Simulation summary

Task: estimate the r2SCAN+rVV10 result for Ge2SeS (P-1).
Answer: shear modulus 21 GPa and Young's modulus 52 GPa

Task: estimate the r2SCAN meta-GGA result for La2 O7 Sn2 (P2₁/c).
Answer: shear modulus 42 GPa and Young's modulus 98 GPa

Task: estimate the r2SCAN+U result for Rb2CrO3 (Cmcm).
Answer: shear modulus 16 GPa and Young's modulus 43 GPa

Q: What does r2SCAN meta-GGA give for S2 Sn1 Ta1 (P6₃/mmc)?
A: The shear modulus is 34 GPa and the Young's modulus is 89 GPa.

Q: What does r2SCAN meta-GGA give for B4 Cr1 W3 (Amm2)?
A: The shear modulus is 207 GPa and the Young's modulus is 512 GPa.

Q: What does r2SCAN+U give for Mg7 Ni1 O8 (P4/mmm)?
A: The shear modulus is 132 GPa and the Young's modulus is 315 GPa.

Task: estimate the r2SCAN+U result for Mn3 O32 P8 Zn9 (P1̄).
Answer: shear modulus 30 GPa and Young's modulus 80 GPa

Q: What does r2SCAN+rVV10 give for In2 Se1 Te2 (Cc)?
A: The shear modulus is 13 GPa and the Young's modulus is 32 GPa.

Q: What does r2SCAN meta-GGA give for Er1 Ni1 Si3 (Cmmm)?
A: The shear modulus is 95 GPa and the Young's modulus is 230 GPa.

Task: estimate the r2SCAN meta-GGA result for Ho5PS4 (I4/m).
Answer: shear modulus 57 GPa and Young's modulus 144 GPa

Task: estimate the r2SCAN meta-GGA result for Bi2 Cu1 Zr6 (P6̄2m).
Answer: shear modulus 60 GPa and Young's modulus 153 GPa

Q: What does r2SCAN meta-GGA give for Ge2 Mn1 Pd7 (I4/mmm)?
A: The shear modulus is 51 GPa and the Young's modulus is 139 GPa.

Q: What does r2SCAN meta-GGA give for S5 Sn1 Tb2 (Pbam)?
A: The shear modulus is 49 GPa and the Young's modulus is 122 GPa.

Task: estimate the r2SCAN+rVV10 result for Ge4Se3S (P-1).
Answer: shear modulus 21 GPa and Young's modulus 51 GPa

Q: What does r2SCAN+rVV10 give for Mg2ZnAs2 (P3m1)?
A: The shear modulus is 32 GPa and the Young's modulus is 83 GPa.

Task: estimate the r2SCAN meta-GGA result for CaVO2 (I41/amd).
Answer: shear modulus 90 GPa and Young's modulus 225 GPa

Q: What does r2SCAN meta-GGA give for Cr2 Mn1 Se4 (C2/m)?
A: The shear modulus is 36 GPa and the Young's modulus is 91 GPa.

Q: What does r2SCAN meta-GGA give for Ni2 Ti1 (Fd3̄m)?
A: The shear modulus is 100 GPa and the Young's modulus is 256 GPa.

Q: What does r2SCAN meta-GGA give for Ge1 Sc2 Te4 (R3̄m)?
A: The shear modulus is 16 GPa and the Young's modulus is 40 GPa.

Q: What does r2SCAN+rVV10 give for In4 P1 S3 (I4/mmm)?
A: The shear modulus is 31 GPa and the Young's modulus is 82 GPa.

Task: estimate the r2SCAN+rVV10 result for Th3 Y1 (C2/m).
Answer: shear modulus 33 GPa and Young's modulus 81 GPa

In the lab, V3Si (Pm-3n) shows a Young's modulus of 213 GPa (ultrasonic).
Task: estimate the r2SCAN meta-GGA result for cubic V₃Si.
Answer: shear modulus 87 GPa and Young's modulus 228 GPa

Q: What does r2SCAN meta-GGA give for Hf3 O12 Sr4 Ti1 (P1̄)?
A: The shear modulus is 94 GPa and the Young's modulus is 238 GPa.

Task: estimate the r2SCAN meta-GGA result for Cd1 S4 Zn3 (P4̄3m).
Answer: shear modulus 29 GPa and Young's modulus 77 GPa

Task: estimate the r2SCAN meta-GGA result for Mg1 N4 Ti3 (R3̄m).
Answer: shear modulus 184 GPa and Young's modulus 443 GPa

Q: What does r2SCAN meta-GGA give for Dy1 Ga3 (R3̄m)?
A: The shear modulus is 50 GPa and the Young's modulus is 123 GPa.

Q: What does r2SCAN meta-GGA give for Hf2ZrAlN (Cmcm)?
A: The shear modulus is 105 GPa and the Young's modulus is 258 GPa.

In the lab, O2 Si1 (amorphous) shows a Young's modulus of 73 GPa (bulk). In the lab, O2 Si1 (amorphous, fused silica) shows a shear modulus of 31.2 GPa (listed as c44 of the isotropic solid).
Q: What does r2SCAN meta-GGA give for O2 Si1 (Fd3̄m)?
A: The shear modulus is 57.7 GPa and the Young's modulus is 154 GPa.

Q: What does r2SCAN meta-GGA give for As1 Sc2 Te1 (R3̄m)?
A: The shear modulus is 52 GPa and the Young's modulus is 127 GPa.

Task: estimate the r2SCAN meta-GGA result for Hf3 Ru2 (P4/mmm).
Answer: shear modulus 93 GPa and Young's modulus 235 GPa

Task: estimate the r2SCAN meta-GGA result for Hf3 K1 Te6 (P3̄m1).
Answer: shear modulus 17 GPa and Young's modulus 42 GPa

Q: What does r2SCAN meta-GGA give for YMn2Pd9 (P4/mmm)?
A: The shear modulus is 54 GPa and the Young's modulus is 144 GPa.